Computed values

| Crystal | Symmetry | System | experimental value | Functional | Remark | Result |
|---|---|---|---|---|---|---|
| brucite-type H2CdO2 | - | uniaxially strained by -1.5% along [0001] | unstrained H2CdO2 (Cm): volume 9.85 Å³/atom (diffraction) | r2SCAN+D3(BJ)-ATM | - | atomic volume 9.7 Å³ per atom |
| ordered SrHf0.5Ti0.5O3 | #123 | (001) biaxial strain, ε = -1% | - | PBEsol | - | elastic strain energy 3.588 meV/atom; ⟨σ_∥⟩ (tension positive) -4.323 GPa |
| Ga2ScYN4 | #8 | - | - | PBE | - | E_form -0.83 eV atom⁻¹ |
| GaIn2As2Sb | #164 | (0001) biaxial strain, ε = -1.6% | - | r²SCAN | - | calculated energy gap 0.00 eV |
| NaSbTe2 | #166 | - | - | BLYP | - | E_form -0.52 eV atom⁻¹ |
| NiCdCa2O6 | #123 | - | - | SevenNet-l3i5 (machine-learned potential) | - | atomic volume 12.7 Å³ per atom |
| HfPtSi | F-43m | - | HfPtSi (Pnma): volume 15.91 Å³/atom (diffraction) | SevenNet-l3i5 (machine-learned potential) | - | atomic volume 18.9 Å³ per atom |
| ordered W0.5Mo0.5S0.75Te1.25 | #6 | - | - | optB88-vdW | doubtful: the gap is so narrow that the bands may be inverted | orientationally averaged effective hole mass (harmonic average) 0.851 m_e |